Calculated properties

Q: What does DFT (LDA) give for ordered W0.5Mo0.5 [Cmmm] (+4.5% biaxial (010) strain at constant perpendicular cell length)?
A: The lowest optical phonon at the zone centre (negative if imaginary) is 100.0 cm⁻¹.

Q: What does DFT-PBEsol give for MgS [F-43m]?
A: The mean electronic relative permittivity is 4.117, the long-wavelength refractive index (mean over directions) is 2.029 and the birefringence (extraordinary less ordinary index) is 0.000.
Experiment gives MgS (B1, Fm-3m) a refractive index of 2.271 (at 589 nm). Experiment gives MgS (rock salt, Fm-3m) an electronic permittivity of 5.1.

Task: estimate the DFT-PBE result for NaTaS3 [R3c] (remark: doubtful).
Answer: mean electronic relative permittivity 11.64 and long-wavelength refractive index (mean over directions) 3.412

Task: estimate the MACE-MPA-0 (machine-learned potential) result for Li2NbBiO6 [R3] (+2% uniaxial deformation along [0001]).
Answer: volume 13 Å³/atom

Q: What does DFT-PBE give for orthorhombic nickel germanide [Pnma]?
A: The volume is 14 Å³/atom.
In experiments on NiGe (Pnma), the volume is 13.40 Å³/atom (diffraction).

Task: estimate the revPBE result for fluorite-type SnO2 [Fm-3m] (remark: doubtful: it includes the strain energy of another functional's geometry).
Answer: formation energy -1.1 eV/atom
Experimentally, SnO2 (rutile, P42/mnm) has a formation enthalpy of -138.8 kcal/mol, or -2.006 eV/atom.

Q: What does PET-OMat-S (machine-learned potential) give for GaAlNP [P3m1] (uniaxial strain ∥ [0001]: +3%, transverse dimensions constant) (remark: without LO-TO splitting)?
A: The highest zone-center phonon frequency is 496 cm-1.

Q: What does DFT-PBEsol give for a nanosheet of MoReSe4 (at the lattice parameters of MoReS4)?
A: The density of states within about 0.2 eV of the Fermi level is 0.386 states/eV per atom.

Task: estimate the DFT-PBEsol result for ZrPdSn [F-43m] (-1.5% biaxial strain in the (111) plane).
Answer: volume 21 Å³/atom
Experimentally, unstrained ZrPdSn (F-43m) has a volume of 21.05 Å³/atom (diffraction).

Task: estimate the DFT-PBE result for RuNbCN [P-6m2].
Answer: density of states within about 0.2 eV of the Fermi level 0.751 states/eV per atom and mean Fermi velocity 3.838 10⁵ m/s

Task: estimate the PBEsol+SOC result for SnGe [F-43m] (remark: doubtful).
Answer: density of states within about 0.2 eV of the Fermi level 0.049 states/eV per atom

Q: What does optB88-vdW give for PdTe2 [P-3m1]?
A: The lowest optical phonon at the zone centre (negative if imaginary) is 80.58 cm⁻¹.